First-principles data

Compound	Symmetry	Theory	Result	experimental value
Cd2SnSiAs4	I-4	r2SCAN+rVV10 shifted to the HSE06 gap	no(589 nm) 4.32; refractive index n in the crystallographic c direction at λ = 589 nm 4.42	-
Ti4SnP2S	P-6m2	DFT (r2SCAN)	elastic tensor component C11 189 GPa; elastic tensor component C12 81.2 GPa; elastic tensor component C13 90.2 GPa; elastic tensor component C33 194 GPa; elastic tensor component C44 105 GPa	-
CdGa2Br2Cl6	P-3	r2SCAN+rVV10	occupied Br 4p band center relative to the valence band maximum -1.36 eV; number of 3p electrons per chlorine atom in filled states 5.5; occupied Cl 3p band center relative to the valence band maximum -2.90 eV	-
Y9In3O2	P-3m1	DFT (r2SCAN)	Y–O nearest-neighbor distance 2.37 angstrom; Y–In nearest-neighbor distance 3.41 angstrom	-
NiIr2	P-3m1	DFT (r2SCAN)	optical dielectric constant (real part, 633 nm) -23; optical dielectric constant (imaginary part, 633 nm) 26	-
Y2Ni3ZnSi4	P-4m2	DFT (r2SCAN)	electronic density of states at the Fermi level N(EF) 0.31 per eV per atom	-
MnAl3	P42/mnm	DFT (r2SCAN)	average Bader charge of Mn -3.58 e; average Bader charge of Al 1.19 e	-
ScPt4In3	I4/mmm	DFT (r2SCAN)	optical dielectric constant (real part, 633 nm) -11; optical dielectric constant (imaginary part, 633 nm) 12	-
MnFeAl2	I4/mmm	DFT (r2SCAN)	free-carrier plasma energy without interband screening 3.11 eV; energy of the lowest plasmon mode 17.79 eV; solar absorptance of an opaque sample 44 %; visible light transmission (VLT) through a 10 nm film 22 %; bandwidth of hyperbolic dispersion 0.00 eV; mean imaginary dielectric constant ε₂ due to interband transitions at wavelengths of 800 to 2500 nm 36	-
YCrO4	I41/a	r2SCAN+U	Néel transition temperature 6.3 K; molecular-field ordering temperature 8.8 K; Weiss constant θ 6.3 K; bandwidth of spin-wave excitations 9.6 meV; maximum magnon velocity 0.70 km/s	Néel temperature = 18.5 K
TaNb2Si2	P4/mbm	DFT (r2SCAN)	Nb quadrupolar coupling constant CQ (absolute value) 20.1 MHz; frequency of the uppermost Nb NQR line 3.33 MHz; electric field gradient (EFG) Vzz at silicon nuclei 1.56 ×10²¹ V/m²; EFG asymmetry parameter η at the Si site 0.91	-
MnCoNiGa	F-43m	DFT (r2SCAN)	interband imaginary permittivity ε″ at 3 eV 14; interband imaginary permittivity ε″ at 5 eV 7.0	-
SiAsS3	C2/m	r2SCAN+rVV10	compression modulus 23 GPa	-
MgMnSc2O6	R-3	r2SCAN+U shifted to the HSE06 gap	n∞ 2.13; optical dielectric constant 4.52; refractive index at 589 nm 2.19; Δn (long-wavelength limit) 0.001; optical birefringence at 589 nm 0.009; Abbe number 23	-
C19H14F3OP	P-1	hybrid DFT (HSE06)	calculated band gap Eg 4.95 eV	-
Zr2NiPtSn2	Pm	DFT (r2SCAN)	Ni–Sn nearest-neighbor distance 2.63 angstrom; Zr–Ni nearest-neighbor distance 2.63 angstrom; Pt–Sn nearest-neighbor distance 2.72 angstrom; Zr–Pt nearest-neighbor distance 2.72 angstrom	-
Na4Sc3CrO8	R-3m	r2SCAN+U	total magnetic moment per atom 0.00 μB per atom	-
C10H8CdClN3S	P-1	r2SCAN+rVV10	elastic tensor component C11 23.2 GPa; elastic tensor component C12 12.9 GPa; elastic tensor component C13 11.6 GPa; elastic tensor component C22 21.8 GPa; elastic tensor component C23 16.5 GPa; elastic tensor component C33 39.3 GPa	-
Sc2ZnAl2	P4/mbm	DFT (r2SCAN)	interband imaginary permittivity ε″ at 3 eV 9.1; interband imaginary permittivity ε″ at 5 eV 11	-
AgPbBiF6	P-31c	r2SCAN shifted to the HSE06 gap with spin–orbit coupling	no(589 nm) 1.78; refractive index n in the crystallographic c direction at λ = 589 nm 1.74	-
cubic perovskite SrFeO3	Pm-3m	r2SCAN+U	elastic tensor component C11 285 GPa; elastic tensor component C12 104 GPa; elastic tensor component C44 111 GPa	-
Cs2K2NaReO6	C2/m	DFT (r2SCAN)	conduction-band density-of-states effective mass 1.5 mₑ; electron effective density of states (Nc) at 300 K 4.5e+19 cm⁻³; energy separation to the next conduction band 0.47 eV; hole effective mass mh* 8.4 mₑ; m*_DOS,h 15 mₑ; valence band effective density of states Nv at 300 K 1.5e+21 cm⁻³	-
Ca3Y2Si3O12	Ia-3d	DFT (r2SCAN)	avg. Bader vol. (Ca) 11.8 Å³; avg. Bader vol. (Y) 11.9 Å³; avg. Bader vol. (Si) 2.9 Å³; avg. Bader vol. (O) 14.9 Å³	-
BaBiAlS4	P2_1/m	r2SCAN+rVV10	number of 3p electrons per sulfur atom in filled states 4.9; occupied S 3p band center relative to the valence band maximum -1.86 eV	-